Computed values

According to DFT-PBEsol, La2Ru4GeSb3 [P-4m2] (remark: without LO-TO splitting) has a highest zone-center phonon of 254 cm-1.

At the DFT-PBEsol level, Li6WO6 [R-3] shows a density of 4.392 g/cm³, a mean distance to the nearest neighbour of 1.930 Å, a lattice constant a of 7.796 Å, a lattice constant c of 6.928 Å and a mean distance from the W site to its 6 nearest neighbours of 1.930 Å.

At the PET-OMAD-S (machine-learned potential) level, Sc₂Ti₆N [P3̄m1, no. 164] (remark: without LO-TO splitting) shows a highest zone-center phonon of 555 cm-1.

Experiment gives AlAgTe2 (chalcopyrite, I-42d) at ambient pressure a band gap of 2.35 eV. At the DD-r2SCANH level, chalcopyrite AlAgTe₂ (at 3 GPa) shows a calculated band gap of 2.5 eV.

Experimentally, Ca5Au2 (C2/c) has a = 16.857, b = 6.809, c = 7.746 Å (diffraction, on the paper's own axes). According to DFT-r2SCAN, Ca5Au2 [C2/c] (-1.2% uniaxial strain along [010]) has a lattice constant a of 16.88 Å, a lattice constant b of 6.831 Å, a lattice constant c of 7.765 Å, a density of 4.448 g/cm³, a mean distance to the nearest neighbour of 3.013 Å and a shortest distance from Au to its first shell of neighbours of 2.981 Å.

According to SCAN, Sn₃Ag₂CuY₃ [P6̄2m, no. 189] (remark: doubtful: it includes the strain energy of another functional's geometry) has a formation energy of -0.6 eV/atom.

According to DFT-r2SCAN, ordered Hf₀.₅Ti₁.₅N [P4mm, no. 99] (+1.5% uniaxial strain along [001]) has a mean transverse strain of -0.377 %.

In the lab, unstrained Nb3Ge (Pm-3n) shows a volume of 17.25 Å³/atom (diffraction). According to PET-MAD-S 1.6 (machine-learned potential), A15 Nb3Ge [Pm-3n] (-1.5% biaxial strain in the (111) plane) has a volume of 17 Å³/atom.

At the PET-MAD-S 1.6 (machine-learned potential) level, ordered In₀.₆Al₀.₂Ga₀.₂P₀.₂As₀.₈ [C2, no. 5] (-3% biaxial strain in the (100) plane) shows a volume of 25 Å³/atom.

At the DFT-r2SCAN level, ordered Mg₀.₄Cd₀.₂Hg₀.₄Te [C222₁, no. 20] shows a volume of 35 Å³/atom.

At the G0W0+BSE level, TiCdO₃ [Pnma, no. 62] (+1.6% uniaxial strain along [001]) shows a reflectance at 589 nm of 20.83 % and a refractive index at 589 nm of 2.679.

According to PET-OMat-S (machine-learned potential), Cu₂Rh₇Sr₃ [R3̄m, no. 166] (at 2.5 GPa) has a volume of 18 Å³/atom.